First-principles data

AM05 predicts that In3CuNiPdY3 (P-6, no. 174) has a calculated bandgap of 0.00 eV.

r2SCAN+rVV10 gives MnS6F2 (C2/m) (spins alternating (001) planes) a calculated bandgap of 1.69 eV.

HSE06 hybrid DFT gives Ta2W2Cu (I4/mmm) a calculated bandgap of 0.00 eV.

HSEsol predicts that Co4RhNi (P-6m2) has a calculated bandgap of 0.00 eV.

HSE06 hybrid DFT predicts that Ir2CoFe13 (P4/mmm, no. 123) has a calculated bandgap of 0.00 eV.

r2SCAN+rVV10 gives Ni2Sr2As2N (C2/m, no. 12) (+2% uniaxial strain along [001]) a calculated bandgap of 0.00 eV.

PBEsol+D3 predicts that P4SeO7 (P-1, no. 2) (at 4 GPa) has a calculated bandgap of 2.82 eV.

DFT (PBEsol) gives In2IrBa (Cmcm, no. 63) (+1% biaxial strain in the (001) plane, other dimensions held) a calculated bandgap of 0.00 eV.

r2SCAN0 predicts that ZrPbP2O8 (C2/m, no. 12) (on the lattice of BaZrP2O8) has a calculated bandgap of 6.72 eV.

HSE06 hybrid DFT predicts that TaZrK2O6 (Fm-3m, no. 225) (+0.75% biaxial strain in the (001) plane) has a calculated bandgap of 0.00 eV.

vdW-DF2 predicts that bcc lanthanum metal has a calculated bandgap of 0.00 eV. Measurements on La (Im-3m) find a band gap of 0 eV (γ, metallic, no gap).

HSEsol gives ordered Bi2S0.5Te2.5 (Cm, no. 8) (+2.25% shear strain between [010] and [001]) a calculated bandgap of 0.80 eV.

DD-RSH-CAM gives Pb9Sb8S21 (C2/c) (+2.25% shear strain between [100] and [010]) a calculated bandgap of 2.17 eV. In the lab, unstrained Pb9Sb8S21 (C2/c) shows a band gap of 1.5 eV (powder, diffuse reflectance absorption edge).

r2SCAN meta-GGA gives K2NiF4-type calcium orthosilicate (at 8 GPa) a calculated bandgap of 4.85 eV.

HSE06 hybrid DFT gives ReZr2Te6 (C2/m, no. 12) a calculated bandgap of 0.00 eV.

optB86b-vdW gives ReCsF6 (R-3, no. 148) a calculated bandgap of 0.00 eV.